Simulation summary

ordered Hf0.5Zr0.5O2 (space group I41/a) by PET-MAD-S 1.6 (machine-learned potential) -> volume 11.2 Å³ per atom
CGeSi4 (space group Imm2) by PET-MAD-S 1.6 (machine-learned potential) -> volume 16.7 Å³ per atom
Cu2Sb-type MnAlGe (space group P4/nmm) by SevenNet-l3i5 (machine-learned potential) -> volume 14.9 Å³ per atom; vs experimental value: volume = 15.15 Å³/atom (diffraction)
Pd2SrAs2 (space group I4/mmm) by DFT-PBE -> volume 20.5 Å³ per atom
SnTi2O6 (space group C222) by rigid-ion Morse (force field) -> volume 20.7 Å³ per atom
ordered Ta0.5Nb0.5P (space group Pmm2) by PET-OMat-S (machine-learned potential) -> volume 16.1 Å³ per atom
thiospinel nickel cobalt sulphide by DFT-r2SCAN -> volume 14.3 Å³ per atom
ordered AgMg2GaSe3.5S0.5 (space group Pm) by DFT-r2SCAN -> volume 25.1 Å³ per atom
CoFe3B4 (space group Pmn21) by DFT-PBEsol -> volume 7.7 Å³ per atom
ordered Sn0.5Si0.5C (space group P-4m2) by MACE-MPA-0 (machine-learned potential) -> volume 13.3 Å³ per atom
BiSb3STe3Se2 (space group Cm) by PBE+D3(BJ) -> volume 29.2 Å³ per atom
HfWO4 (space group Pmmm) by PET-OMAD-S (machine-learned potential) -> volume 11.8 Å³ per atom